Simulation summary

GGA-PBEsol run on Ti2CN [P4/mmm, no. 123] finished: D(E) averaged from about 0.4 eV below to about 0.4 eV above E_F = 0.307 states/eV per atom, G_VRH = 210.4 GPa, Hill-averaged Young's modulus = 507.0 GPa, excess enthalpy over a mechanical mixture of Fm-3m TiN and Fm-3m TiC = -35.20 meV/atom, ν_VRH = 0.205, aggregate compressional wave velocity V_P = 10.36 km/s [experimental value: Ti2CN (alloy, Fm-3m): Young's modulus = 430 GPa (sound velocity), Poisson's ratio = 0.17 (sound velocity)]
rev-vdW-DF2 run on WC [R3m, no. 160], C_i^{×} defect, simulation box of 28 atoms finished: D(E) averaged from about 0.4 eV below to about 0.4 eV above E_F = 0.303 states/eV per atom